DFT results

When I6 In1 Na2 Y1 (R3) is calculated with DFT (PBEsol) (remark: doubtful), the hole mass (harmonic mean over directions) is 2.659 m_e.
We ran rev-vdW-DF2 on Al1 Cd2 (P-62m) and found that its formation energy is 0.1 eV per atom.
In the lab, unstrained Ba3SrNb2O9 (P63/mmc) shows a volume of 16.33 Å³/atom (diffraction). When Ba3SrNb2O9 (P-3m1) (-3% biaxial strain in the (10-10) plane) is calculated with HSE06 hybrid DFT, the volume is 15 Å³ per atom.
We ran AM05 on Ca5 O6 V1 (C2/m) (remark: not the ground state) and found that its calculated band gap is 0.3 eV.
When In4SeS3 (Cm) (+0.5% biaxial strain in the (100) plane) is calculated with rVV10, the volume is 29 Å³ per atom.
We ran r2SCAN meta-GGA on CdLaCuGa2 (I-4m2) and found that its formation energy is -0.5 eV per atom.
When Mg1 N4 Sr1 Ti2 (P4mm) is calculated with DFT (PBEsol), the calculated smallest direct gap is 0.728 eV.
We ran rev-vdW-DF2 on TaGe2 (I4/mmm) (on the lattice of MoGe2) and found that its density of states within about 0.2 eV of the Fermi level is 0.263 states/eV per atom and its mean Fermi velocity is 8.059 10⁵ m/s.
We ran r2SCAN meta-GGA on As2 B5 In1 P4 (P3m1) and found that its density of states within about 0.4 eV of the Fermi level is 0.138 states/eV per atom.
We ran r2SCAN meta-GGA on C1 Ge3 Si4 (Amm2) (remark: without LO-TO splitting) and found that its highest zone-center phonon is 642 cm⁻¹.
We ran HSE06 hybrid DFT on Li1 S1 Sb1 (P2_1/m) and found that its calculated band gap is 0.0 eV.
When Ga1 In1 S3 Te1 Zn1 (P1) is calculated with HSE06 hybrid DFT, the volume is 25 Å³ per atom.
We ran HSE06 hybrid DFT on dihafnium nitride (Hf2N) (P4_2/mnm) and found that its calculated band gap is 0.0 eV.
When Au1 Mg1 Rb1 Se2 (P2/c) is calculated with r2SCAN meta-GGA, the volume is 29 Å³ per atom.
We ran r2SCAN meta-GGA on Al1 Ca3 In2 (Cmmm) (at the lattice parameters of Ca3In2Sn) and found that its calculated band gap is 0.0 eV.
We ran r²SCAN+SOC on La4 N2 Se3 (C2/c) and found that its volume is 26 Å³ per atom.
We ran PET-MAD-S 1.6+D3(BJ) (machine-learned potential) on Mg4 Rb1 Sb3 (R-3m) and found that its lowest optical phonon at the zone centre (negative if imaginary) is 53.85 cm⁻¹, its mean lattice thermal conductivity at 300 K is 2.903 W/(m K), its lattice thermal conductivity across the c axis at 300 K is 3.254 W/(m K), its lattice thermal conductivity along the c axis at 300 K is 2.200 W/(m K) and its mean lattice thermal conductivity at 300 K with a single isotope of each element is 2.927 W/(m K).
We ran PET-MAD-S 1.6 (machine-learned potential) on Hf1 Sn1 V1 (I4/mmm) and found that its shear modulus (Hill average) is 43.13 GPa, its Young's modulus (Hill average) is 115.5 GPa, its elastic constant C11 is 124.2 GPa, its elastic constant C12 is 105.3 GPa, its elastic constant C13 is 111.5 GPa and its elastic constant C33 is 208.5 GPa.
When Ba3 Mg4 O7 (Immm) is calculated with DFT (PBEsol), the density of states within about 0.4 eV of the Fermi level is 0.089 states/eV per atom.
We ran DFT (PBEsol) on B1 Cu1 O2 (C2/m) and found that its density is 4.066 g/cm³, its mean distance to the nearest neighbour is 1.576 Å, its lattice constant a is 9.202 Å, its lattice constant b is 4.061 Å, its lattice constant c is 5.090 Å and its β of the conventional cell is 114.0 °.
When As2 Mg2 Na1 Rb1 (P4mm) is calculated with OFR2, the electron effective mass is 0.15 electron masses.
We ran r2SCAN meta-GGA on Ge1 Pd5 Sn1 (P4/mmm) and found that its volume is 16 Å³ per atom.
When ZrPbO4 (I-4m2) (on the lattice of ZrSnO4) is calculated with SCAN0, the calculated band gap is 4.1 eV.
We ran r²SCAN+SOC on Hf1 Sn1 Ti1 (I4mm) and found that its volume is 20 Å³ per atom.
We ran LAK on Au2 Nb1 (P6/mmm) (at a pressure of 8 GPa) and found that its density of states within about 0.2 eV of the Fermi level is 0.277 states/eV per atom and its mean Fermi velocity is 6.835 10⁵ m/s.
We ran r²SCAN-L on As1 Br2 Cl4 Cs2 Na1 (I4/mmm) and found that its hole mass (harmonic mean over directions) is 2.705 m_e.
As measured, LaSF (P4/nmm) has a band gap of 2.71 eV (powder, diffuse reflectance). We ran HSE06 hybrid DFT on LaSF (P63/mmc) and found that its calculated smallest direct gap is 2.927 eV.
When Cu1 O4 Pb2 (I4/mmm) is calculated with TM, the volume is 13 Å³ per atom.
We ran DFT-LDA on Y2InSbTe6 (Cm) and found that its formation energy is -0.8 eV per atom.
When Au2 Sb1 Sc1 (P4/mmm) is calculated with PET-OMAD-S (machine-learned potential), the bulk modulus is 111 GPa.
We ran HSE06 hybrid DFT on Lu3 Mg1 O1 (Pmmm) and found that its volume is 22 Å³ per atom.
When F3 S2 Se1 Y3 (R32) is calculated with DFT (PBEsol), the mean electronic relative permittivity is 6.216, the long-wavelength refractive index (mean over directions) is 2.493 and the birefringence (extraordinary less ordinary index) is 0.026.